Simulation summary

formula, symmetry, system, observed, functional, remark, result
wurtzite copper monochloride, P6₃mc, -, -, PET-OMAD-S+D3(BJ) (machine-learned potential), -, min. optical phonon freq. at Γ (imag. as negative) 19.40 cm^-1
rhombohedral Co-Ag compound CoAg, R3̄m, at 3 GPa, -, PBE, -, volumetric strain -2.229 %
rhombohedral PbBeSTe, R3m, uniaxially strained by +2.4% along [112̄0], -, rev-vdW-DF2, -, "average Fermi velocity 10.53 10⁵ m/s; energy relative to the unstrained structure 0.440 meV atom⁻¹; σ (uniaxial, tension positive) 0.273 GPa"
cubic Ag-Pd-Al compound AgPdAl₂, Fm3̄m, -, -, PBE, -, mass density 7.233 g/cm^3; ⟨d_NN⟩ 2.714 Å; lattice parameter a 6.269 Å; average of the 8 shortest interatomic distances from the Ag site 2.714 Å
hexagonal Ba-Zr-Ni compound BaZrNi₁₀, P6/mmm, -, -, PET-OMat-S (machine-learned potential), -, cell volume per atom 13.8 Å^3/atom
hexagonal Gd₂Ni₁₂P₇ (gadolinium nickel phosphide), P6̄, -, -, PBE+U, -, formation enthalpy -0.76 eV atom⁻¹
CdZnS2, P-4m2, -, -, Stillinger-Weber (force field), -, bulk modulus 74 GPa
LaSb2, Cmce, -, "formation enthalpy = -0.954 eV/atom (300 K, direct-reaction isoperibol calorimetry)", MACE-MPA-0 (machine-learned potential), -, formation enthalpy -0.88 eV atom⁻¹
orthorhombic ordered SnS₀.₅Se₀.₅, Pmn2₁, -, -, rVV10, -, formation enthalpy -0.54 eV atom⁻¹
tetragonal PbCsBr₂I, P4/mmm, "+1.6% biaxial strain parallel to (100), zero out-of-plane strain", -, PBEsol, without LO-TO splitting, highest optical phonon frequency at Γ 83 cm^-1
cubic MnS₂ (manganese disulphide), Pa3̄, "spin-polarized, FM", -, r²SCAN, -, magnetic moment per atom 0.33 μB per atom
triclinic CuV₂O₆ (copper(II) metavanadate), P1̄, under biaxial strain of -1.5% in the (010) plane, -, PBE, -, calculated band gap 1.54 eV
γ-zirconium monohydride, P4₂/mmc, at 3 GPa, ZrH (P42/mmc) at ambient pressure: volume = 13.01 Å³/atom (diffraction), PET-OMat-S (machine-learned potential), -, cell volume per atom 12.8 Å^3/atom
CdSn2ZnO4, Pmm2, -, -, MACE-MPA-0 (machine-learned potential), doubtful: it relaxed to a cell whose proportions differ from the given one's by over 8%, cell volume per atom 16.2 Å^3/atom
InMnVO6, P42nm, -, -, PBE+U, -, cell volume per atom 11.0 Å^3/atom
orthorhombic FeTe (ferrous telluride), Cmcm, -, FeTe (P4/nmm): density = 6.8 g/cm³, PBEsol, -, mass density 9.110 g/cm^3; ⟨d_NN⟩ 2.573 Å; b 6.649 Å; average of the 8 shortest interatomic distances from the Fe site 2.588 Å
cubic InF₃ (indium trifluoride), Pm3̄m, -, InF3 (R-3c): volume = 15.19 Å³/atom (diffraction), PBE, -, cell volume per atom 18.4 Å^3/atom
rhombohedral Bi₄Te₂Se, R3̄m, -, -, PET-OMAD-S+D3(BJ) (machine-learned potential), -, formation enthalpy -0.21 eV atom⁻¹
trigonal W-Re compound WRe, P3m1, at 16 GPa, -, PBE, -, mass density 20.51 g/cm^3; ⟨d_NN⟩ 2.708 Å; shortest distance between tungsten and a neighbouring atom 2.744 Å
trigonal Al₂Zr₄CN, P3̄1m, -, -, WC, doubtful: it includes the strain energy of another functional's geometry, relative energy vs. P3̄m1 ordering -17.71 meV atom⁻¹
orthorhombic Zr-Ta compound ZrTa, Cmmm, -, -, EAM (force field), without LO-TO splitting, highest optical phonon frequency at Γ 195 cm^-1
InAlS3, P63/mmc, -, -, SevenNet-0 (machine-learned potential), -, bulk modulus 76 GPa
orthorhombic CrTiO₂Br₂, Pmm2, -, -, r²SCAN+rVV10, doubtful: it includes the strain energy of another functional's geometry, formation enthalpy -2.18 eV atom⁻¹
orthorhombic Au-Ag-Bi compound AuAg₂Bi₂, Cmce, -, -, PBE, -, electronic DOS in a window of about ±0.2 eV centered on the Fermi energy 0.432 states/eV per atom
smithsonite (zinc(II) carbonate), R3̄c, under biaxial strain of +3% in the (101̄0) plane, -, PET-OMat-S (machine-learned potential), -, energy relative to the unstrained structure 9.503 meV atom⁻¹; ⟨σ_∥⟩ (tension positive) 4.556 GPa
NiCo2B, Pnma, "+2.25% biaxial strain in the (001) plane, other dimensions held", -, PET-OMat-S (machine-learned potential), -, energy relative to the unstrained structure 14.10 meV atom⁻¹; ⟨σ_∥⟩ (tension positive) 10.16 GPa
trigonal Ge₂Si₅C₅, P3m1, at 0.5 GPa, -, r²SCAN+rVV10, -, volumetric strain -0.583 %
trigonal ordered WSe₀.₇₅Te₁.₂₅, P3m1, -, -, rev-vdW-DF2, -, calculated band gap 0.26 eV
orthorhombic Cu-Ni-Sn compound Cu₅NiSn₂, Amm2, at 7.5 GPa, -, PBEsol, -, Fermi-level density of states 0.371 states/eV per atom
trigonal Al₄TiC₄ (aluminum titanium carbide), P3̄m1, -, -, SevenNet-l3i5 (machine-learned potential), -, G_Hill 109.5 GPa; Young's modulus (Voigt–Reuss–Hill average) 270.0 GPa; elastic stiffness c11 331.0 GPa; elastic stiffness c12 133.7 GPa; elastic stiffness c13 66.19 GPa; elastic stiffness c33 325.5 GPa
orthorhombic platinum monosilicide, Pnma, uniaxially strained by +1% along [100], "PtSi (oP8, Pnma): a = 5.93 Å (on the paper's own axes); unstrained PtSi (MnP type, Pnma): density = 12.4 g/cm³", PBEsol, -, lattice parameter a 5.641 Å; b 3.594 Å; c lattice constant 5.899 Å; mass density 12.39 g/cm^3; ⟨d_NN⟩ 2.427 Å; smallest first-neighbour distance of silicon 2.427 Å
monoclinic PbSiCl₆, C2, uniaxially strained by +1.2% along [100], -, RPBE+D3, -, hole eff. mass (directional harmonic avg.) 2.434 m₀